Simulation summary

[HSEsol] GaInMg3O6 (No. 160): calculated min. direct gap = 3.92 eV, ρ_calc = 4.65 g/cm3, decomposition energy ΔEd (compound minus competing phases) = 60 meV/atom
[r2SCAN] N5Zr6 (No. 12), Sb in dilute solid solution: enthalpy of solution of Sb = 4.52 eV, Sb solution enthalpy at saturation = 6.29 eV, Sb solute misfit volume ΔV = 24.0 Å^3
[r2SCAN+rVV10] AlBaGaS4 (No. 125), (100) facet: E_surf = 0.4 J m⁻²
[r2SCAN] Al8Mn5 (No. 217): shear modulus G = 72 GPa, Young's modulus = 175 GPa
[HSE06] Al15As8Bi8Rh (No. 5): calculated band-gap energy = 0.5 eV
[r2SCAN+rVV10] I6SnTl4 (No. 55), neutral iodine monovacancy: change in net magnetic moment per vacancy = 1 μ_B
[r2SCAN] La3O6Y (No. 206): formation energy = -3.7 eV per atom
[HSE06] BaFSbZn (No. 129): calculated band-gap energy = 0.1 eV
[r2SCAN] Ag3Ca3Ga8 (No. 71), (001) facet: E_surf = 1.0 J m⁻²
[r2SCAN] C2GaTa3 (No. 194), non-spin-polarized: formation energy = -0.6 eV per atom
[r2SCAN] Ba2Nb5O9 (P4/mmm), interstitial Cl: M_tot(host cell + one Cl atom) − M_tot(host cell) = 0.00 μ_B
[G₀W₀@r2SCAN] Ga2GeMgN4 (No. 121): calculated G₀W₀ gap = 3.81 eV
[r2SCAN] GeMn3Ti2 (No. 194), (11-20) facet: E_vac − EF = 4.0 eV
[r2SCAN+rVV10] BrI2La2 (No. 166), (0001) facet: E_surf = 0.1 J m⁻²
[r2SCAN] IrP3O9 (P-1): shear modulus G = 30 GPa, Young's modulus = 64 GPa
[r2SCAN] Ti3TaC4 (Pm-3m): net spin moment = 0.0 μ_B/atom
[r2SCAN+rVV10] germanium ditelluride (No. 140): formation energy = 0.1 eV per atom
[DD-r2SCANH with spin-orbit coupling] AcSe3Sn (No. 14): calculated band-gap energy = 2.2 eV
[r2SCAN+U] Na4Ni5O10 (No. 2), neutral sodium monovacancy: change in net magnetic moment per vacancy = 1 μ_B
[r2SCAN] Ge2LiNi4 (No. 136): shear modulus G = 51 GPa, Young's modulus = 138 GPa
[r2SCAN+rVV10] Ag2HgS3SeSi (No. 8), (001) facet: E_surf = 0.4 J m⁻²
[r2SCAN] F7SmZr (No. 4): volume = 16 Å3/atom; vs lab value: volume 15.87 Å³/atom (diffraction)
[r2SCAN] Pd2BiTe (P-6m2): formation energy = -0.4 eV per atom
[r2SCAN] U2ScNi9 (R3m), (11-20) surface: E_surf = 2.1 J m⁻²